Simulation summary

| formula | space group | expt. | method | remark | result |
|---|---|---|---|---|---|
| monoclinic AlInGa2Sb3As | Cm, monoclinic | - | LMBJ | - | directionally averaged hole effective mass (harmonic mean) 0.135 mₑ |
| ordered Ba$_{0.75}$Ca$_{0.25}$S | #65 | - | GLLB-SC | doubtful | directionally averaged hole effective mass (harmonic mean) 0.662 mₑ |
| LaFeF6 | Fm-3m | - | DFT-PBEsol | doubtful | directionally averaged hole effective mass (harmonic mean) 1.377 mₑ |
| Ir$_{2}$P$_{2}$TeS | #4 | - | r2SCAN+D3(BJ)-ATM | - | directionally averaged hole effective mass (harmonic mean) 0.505 mₑ; frequency of the highest optical mode at Γ in the computed cell 431.4 cm-1; formation energy referenced to the P213 phases of IrPTe and IrPS 92.35 meV atom⁻¹ |
| ordered Mg$_{0.8}$Hg$_{0.2}$O | #87 | - | DFT-r2SCAN | doubtful | directionally averaged hole effective mass (harmonic mean) 1.834 mₑ |
| Mg$_{7}$S$_{2}$Se$_{2}$Te$_{3}$ | #12 | - | DFT-r2SCAN | - | directionally averaged hole effective mass (harmonic mean) 0.422 mₑ |
| BaMnZnF$_{6}$ | #149 | - | LDA+U | doubtful | directionally averaged hole effective mass (harmonic mean) 7.048 mₑ |
| KCa$_{2}$Cd$_{2}$As$_{3}$ | #166 | - | DFT-r2SCAN | doubtful: the gap is so narrow that the bands may be inverted | directionally averaged hole effective mass (harmonic mean) 0.064 mₑ |
| ordered MgS$_{0.2}$Te$_{0.8}$ | #160 | - | DFT-PBEsol | - | directionally averaged hole effective mass (harmonic mean) 0.473 mₑ |
| Mg$_{2}$In$_{2}$O$_{5}$ | #160 | - | DFT-r2SCAN | doubtful | directionally averaged hole effective mass (harmonic mean) 3.354 mₑ |
| MgCdZn$_{3}$O$_{5}$ | #44 | - | DFT-PBEsol | - | directionally averaged hole effective mass (harmonic mean) 0.497 mₑ |
| Sb$_{2}$Sc$_{2}$Se$_{3}$STe$_{2}$ | #8 | - | HSE06+D3(BJ) | - | directionally averaged hole effective mass (harmonic mean) 0.329 mₑ; formation energy referenced to the Cm phases of SbScSe$_{2}$Te and SbScS$_{2}$Te -10.67 meV atom⁻¹ |
| BaSrBi$_{2}$O$_{2}$Te$_{3}$ | #8 | - | OFR2 | - | directionally averaged hole effective mass (harmonic mean) 0.316 mₑ |
| RbKNa$_{4}$H$_{6}$ | #12 | - | DFT-PBEsol | doubtful | directionally averaged hole effective mass (harmonic mean) 1.528 mₑ |
| zinc diphosphide | #98 | ZnP2 (P21/c): hole mass 4.27 m_e (along a, exciton reflectivity and transmission spectra) | SCAN | - | directionally averaged hole effective mass (harmonic mean) 0.269 mₑ |
| Cd$_{2}$Pb$_{3}$S$_{3}$Se$_{2}$ | #44 | - | vdW-DF-cx | - | directionally averaged hole effective mass (harmonic mean) 1.684 mₑ |
| Zn$_{3}$SeTe$_{2}$ | #9 | - | DFT-PBEsol | - | directionally averaged hole effective mass (harmonic mean) 0.220 mₑ; G$_{VRH}$ 25.53 GPa; aggregate Young's modulus Y (VRH) 66.25 GPa; Poisson's ratio (Hill) 0.298; longitudinal sound speed in the polycrystalline material 3.958 km s⁻¹; aggregate shear-wave velocity V$_{S}$ 2.124 km s⁻¹ |
| KTlSSe | #24 | - | BLYP | doubtful: it relaxed to a cell whose proportions differ from the given one's by over 8% | directionally averaged hole effective mass (harmonic mean) 0.858 mₑ |
| CaZn$_{7}$O$_{8}$ | #156 | - | PBEsol+D3(BJ) | - | directionally averaged hole effective mass (harmonic mean) 0.619 mₑ |
| Zn$_{2}$ZrO$_{4}$ | #74 | - | DFT-r2SCAN | - | directionally averaged hole effective mass (harmonic mean) 1.419 mₑ |
| Cd$_{2}$In$_{2}$O$_{5}$ | #160 | - | SCAN+rVV10 | - | directionally averaged hole effective mass (harmonic mean) 1.938 mₑ |
| tetragonal Cu2ScLaO2Te2 | P4mm | - | BLYP+U | doubtful | directionally averaged hole effective mass (harmonic mean) 0.450 mₑ |
| ZnAt$_{2}$ | #164 | - | DFT (LDA) | - | directionally averaged hole effective mass (harmonic mean) 0.397 mₑ; G$_{VRH}$ 10.45 GPa; aggregate Young's modulus Y (VRH) 27.39 GPa; stiffness matrix element C11 57.88 GPa; stiffness matrix element C12 23.96 GPa |
| gallium niobate | #30 | - | DFT-r2SCAN | - | directionally averaged hole effective mass (harmonic mean) 2.153 mₑ; energy relative to the C2/m phase 22.56 meV atom⁻¹ |